1. Ga<sub>3</sub>P<sub>2</sub>As [Cm]: DFT (LDA) (remark: doubtful: it includes the strain energy of another functional's geometry) E<sub>f</sub> -0.4 eV atom⁻¹
2. Al (110), 4.3 Å film: PBEsol+D3(BJ) (remark: doubtful: it includes the strain energy of another functional's geometry) surface energy 1.5 J/m² [expt.: Al (Fm-3m): mean surface energy 0.98 J/m² (solid-vapor surface)]
3. In<sub>6</sub>AsSb<sub>5</sub> [P-4m2], neutral In-site vacancy (site 1 of 3), 24-atom cell: DFT-PBE theoretical HOMO-LUMO gap 0.000 eV
4. Cs<sub>2</sub>HI [P4/mbm]: PET-MAD-S 1.6+D3(BJ) (machine-learned potential) G<sub>VRH</sub> 6.66 GPa, E<sub>VRH</sub> 16.62 GPa, C<sub>11</sub> 19.08 GPa, C<sub>12</sub> 6.61 GPa, C<sub>13</sub> 5.21 GPa, C<sub>33</sub> 27.58 GPa
5. Sb<sub>4</sub>S<sub>3</sub>Te<sub>3</sub> [Cm]: rSCAN (remark: doubtful: it includes the strain energy of another functional's geometry) E<sub>f</sub> 0.1 eV atom⁻¹
6. Pt<sub>2</sub>STe<sub>2</sub>Se [P3m1], substitutional P impurity at the S site, 1 in 4: PBE+D3(BJ) a 3.873 angstrom, unit-cell edge length c 9.592 angstrom, average distance from the dopant site to its 3 nearest neighbors 2.479 angstrom, volume change per atom -0.286 %
7. LiSbSe2 [P21/m], (010) surface, 14.4 Å film: revPBE+D3(BJ) theoretical E<sub>g</sub> (direct) 0.380 eV
8. PdNiGeSi [P21/m], (010) surface, 3.4 Å film: DFT-PBE (remark: doubtful: it includes the strain energy of another functional's geometry) surface energy 1.1 J/m²
9. M'-type YTaO<sub>4</sub>: r²SCAN+D3(BJ) volume 12 Å³/atom [expt.: volume 12.21 Å³/atom (diffraction)]
10. In<sub>3</sub>PSb<sub>2</sub> (010) [Imm2], 6.7 Å film: SevenNet-0 (machine-learned potential) surface energy 0.3 J/m²
11. orthorhombic tridymite (SiO<sub>2</sub>) [C222<sub>1</sub>], (110) slab, 4.4 Å film: PBE+D3(BJ) VBM depth below vacuum 8.3 eV [expt.: SiO2 (amorphous): ionisation energy 9.4 eV]
12. ZrTi<sub>3</sub>O<sub>8</sub> [P2], substitutional N impurity at the O site (site 3 of 4), 1 in 16: B3LYP (remark: doubtful) theoretical width of the largest electronic gap close to E<sub>F</sub> 2.603 eV
13. In<sub>2</sub>AsP [P3m1]: DFT-PBE C<sub>44</sub> 22.56 GPa, polycrystalline Poisson's ratio ν (Hill average) 0.282, isotropic aggregate V<sub>P</sub> 4.223 km/s, isotropic aggregate V<sub>S</sub> 2.326 km/s, Debye temperature from elastic wave velocities 254.2 K
14. Sc2In2AlGa3N8 [C2/m]: DFT-PBEsol volume 11 Å³/atom
15. Ga<sub>2</sub>SeS [P3m1], neutral Ga-on-Se antisite defect (site 2 of 2), 32-atom cell: PBE+D3(BJ) theoretical HOMO-LUMO gap 0.000 eV
16. FeB<sub>2</sub> (100) [Pnma], 11.9 Å film: DFT-PBEsol surface energy 3.1 J/m²